DFT (PBEsol) gives NbInO4 (#65) a ΔHf of -2.27 eV per atom.

DFT (PBEsol) predicts that Si4GeC2Sn (#6) (Pm order with 71% unlike pairs) has an electronic density of states near the Fermi level (within about 0.4 eV) of 0.215 states/eV per atom.

SevenNet-l3i5 (machine-learned potential) predicts that CdHgPtGd (#216) has a lowest zone-centre optic mode frequency (negative when imaginary) of 48.81 cm^-1.

DFT (PBE) gives Mg4Se3S (#221) (+3.6% shear strain between [001] and [110]) an average distance from each atom to its closest neighbor of 2.719 Å, a shortest Se–neighbor distance in the first coordination shell of 2.719 Å and a distance from selenium to the furthest atom in its first coordination sphere of 2.719 Å.

Experiment gives unstrained NiFe (alloy, Fm-3m) an ordered moment of 2.6 μB (for Fe, neutron diffuse scattering). rSCAN gives tetrataenite (NiFe) (+2% biaxial strain in the (001) plane) an electronic density of states near the Fermi level (within about 0.2 eV) of 0.666 states/eV per atom, an average vF of 4.830 10⁵ m/s, a spin polarisation of the electronic states near the Fermi level of -59.00 %, a maximum atom-resolved spin moment of 2.940 μ_B, an energy difference ΔE with respect to the unstrained lattice of 6.668 meV per atom and a mean in-plane stress σ∥ (positive = tensile) of 5.107 GPa.

DFT (PBEsol) predicts that LaB6 (#221) (at 6 GPa) has an electronic density of states near the Fermi level (within about 0.2 eV) of 0.122 states/eV per atom.

DFT-LDA predicts that Sn4Pb2Se3Te3 (#10) (-2.4% biaxial strain in the (001) plane) has an average volume per atom of 27.8 Å3/atom.

RPBE gives spinel Ga2CdO4 an average volume per atom of 12.2 Å3/atom.